First-principles data

When a (111)-oriented surface of Mg-In compound MgIn3 (space group Pm-3m) (10.7 Å film) is calculated with PET-OMat-S (machine-learned potential), the surface energy σ is 0.34 J/m².
We ran PBE on a (11-20)-oriented surface of Sn2CGe (space group R3m) (5.8 Å film) and found that its valence band maximum below the vacuum level is 4.31 eV.
We ran PBE on the Ga(Zn) defect (6-fold site) in ordered ZnSn0.5Si0.5O3 (space group R3) (1 in 8) and found that its lattice parameter a is 5.164 Å, its unit cell dimension c is 13.95 Å, its mean dopant–neighbour distance over the 6 closest atoms is 2.085 Å and its ΔV_atom/V_atom is 1.109 %.
We ran PBEsol on a film, in (110) orientation, of Au-Mg compound AuMg (about 9 Å thick, with Cu for the outermost Au) and found that its E_vac − E_F is 3.85 eV.
When Na2MnTa3O8 (space group R3m) is calculated with PBE, the magnetic moment per atom is 0.18 μ_B/atom.
We ran PBEsol on the (110) surface of monoclinic Nb6C5 (space group C2/m) (9.0 Å film) and found that its E_vac − E_F is 3.36 eV.
When B6As2PSb3 (space group P31m) is calculated with HSE06, the calculated energy band gap is 1.08 eV.
We ran rSCAN on the C(N)[0] defect in HfTaCN (space group R3m) (28-atom cell, from the pure elements) (remark: doubtful: it includes the strain energy of another functional's geometry) and found that its E_form is 1.14 eV.
We ran r²SCAN on indium gallium antimonide (In2GaSb3) (space group P3m1) and found that its lattice parameter a is 4.537 Å and its unit cell dimension c is 11.14 Å.
When As substituting for S in Al4Se3S (space group P3m1) (1 in 4) is calculated with LDA (remark: doubtful: it includes the strain energy of another functional's geometry), the energy of substitution is 2.17 eV.
When the (100) surface of PtAuSn8 (space group C222) (12.9 Å film) is calculated with PBEsol, the mean NN distance is 2.729 Å, the slab thickness d between the centres of the outermost atoms is 12.21 Å and the smallest interatomic separation is 2.671 Å.
Experimentally, bulk GeO2 (hexagonal, quartz type, P3121) has a band gap of 6.6 eV. We ran HSE06@PBE on a (0001)-oriented surface of quartz-type GeO2 (9.4 Å film) and found that its calculated energy band gap is 4.96 eV.
When a (010)-oriented surface of manganese iron phosphide (MnFeP2) (space group Pmn21) (10.4 Å film) is calculated with PET-OMat-S (machine-learned potential), the surface energy σ is 2.28 J/m².
We ran MACE-MPA-0 (machine-learned potential) on the Zn(Ru) defect in face-centered cubic Ru (1 in 27) and found that its energy of substitution is 0.23 eV.
When the Co-Pt-Ni compound CoPtNi (space group P3m1) is calculated with EAM (force field), the atomic volume is 12.2 Å³/atom.
When the Cl(Te) defect in a sheet of HfSeTe (25% Cl) is calculated with MS2 (remark: doubtful), the density of states N(E) averaged over approximately E_F ± 0.4 eV is 0.312 states/eV per atom.
We ran PBE+D3(BJ) on a (010)-oriented surface of gallium aluminum nitride (GaAl2N3) (space group Imm2) (4.7 Å film) and found that its surface energy σ is 2.75 J/m².
Experiment gives Si3N4 (amorphous) an electron affinity of 2.1 eV. We ran PBE on the (0001) surface of β-Si3N4 (space group P63/m) (5.9 Å film) and found that its electron affinity (EA) is 3.91 eV.
When the V(Sb)[0] defect (site 2 of 3) in GeBiSb3Te7 (space group P3m1) (36-atom cell) is calculated with LAK (remark: doubtful), the cell spin magnetic moment is 0.110 Bohr magnetons and the maximum spin magnetic moment on a single atom is 0.007 Bohr magnetons.
When the Mg-Sn-Bi compound MgSnBi2 (space group R3m) is calculated with AM05, the density of states N(E) averaged over approximately E_F ± 0.2 eV is 0.208 states/eV per atom and the avg. Fermi velocity v_F is 4.019 10⁵ m/s.
We ran PBE on a (010)-oriented surface of Au-In-Bi compound Au3In2Bi (space group C2/m) (5.4 Å film) and found that its density of states N(E) averaged over approximately E_F ± 0.2 eV is 0.495 states/eV per atom.
We ran AM05 on a neutral O interstitial in GeSiO4 (space group C2221) (24-atom cell) and found that its calculated widest band gap in the vicinity of the Fermi level is 3.593 eV and its calculated energy gap between occupied and unoccupied states is 3.593 eV.
In the lab, NiSi (Pnma) shows a work function of 4.82 eV. We ran PBEsol on a (100)-oriented surface of MnP-type NiSi (10.2 Å film) and found that its E_vac − E_F is 4.90 eV.
As measured, SnI2 (monoclinic, C2/m) has a density of 5285 kg/m³ (298 K). When SnI2 (space group P-3m1) is calculated with PBE+D3(BJ), the lattice parameter a is 4.470 Å, the unit cell dimension c is 6.967 Å, the calculated density is 5.131 g/cm3, the mean NN distance is 3.187 Å and the mean interatomic distance between tin and its 6 nearest neighbouring atoms is 3.187 Å.
We ran PBEsol on a (100)-oriented surface of manganese antimonide (Mn2Sb) (space group P4/nmm) (5.8 Å film) (remark: not the ground state) and found that its mean NN distance is 2.501 Å, its slab thickness d between the centres of the outermost atoms is 3.988 Å and its smallest interatomic separation is 2.336 Å.
We ran r²SCAN on a (100)-oriented surface of lanthanum iron silicide (LaFeSi) (space group P4/nmm) (10.1 Å film) (remark: doubtful) and found that its calculated energy band gap is 0.00 eV.
We ran PBE on a (010)-oriented surface of Co-Cu-Al compound CoCuAl2 (space group Cmmm) (5.6 Å film) (remark: doubtful: it includes the strain energy of another functional's geometry) and found that its surface energy σ is 1.86 J/m².
Measurements on HfNi2 (Fd-3m) find a = 6.906 Å (diffraction). When C15 HfNi2 (space group Fd-3m) is calculated with PBE, the lattice parameter a is 6.927 Å, the calculated density is 11.82 g/cm3, the mean NN distance is 2.590 Å and the mean interatomic distance between hafnium and its 16 nearest neighbouring atoms is 2.904 Å.
We ran PBE on the (100) surface of TiNiGe2 (space group Pmn21) (5.8 Å film) and found that its E_vac − E_F is 4.42 eV.
When the (001) surface of rock-salt TiN (space group Fm-3m) (10.6 Å film) is calculated with PBE, the mean NN distance is 2.081 Å, the slab thickness d between the centres of the outermost atoms is 8.630 Å and the smallest interatomic separation is 2.011 Å.
When a (100)-oriented surface of cobalt nickel silicide (Co2NiSi6) (space group I4/mmm) (5.6 Å film) is calculated with r²SCAN, the calculated energy band gap is 0.00 eV.
We ran PBEsol on scandium tantalum boride (ScTaB2) (space group Pmn21) and found that its lattice parameter a is 3.133 Å, its unit-cell edge length b is 6.423 Å, its unit cell dimension c is 4.702 Å, its calculated density is 8.686 g/cm3, its mean NN distance is 2.139 Å and its smallest interatomic separation is 1.852 Å.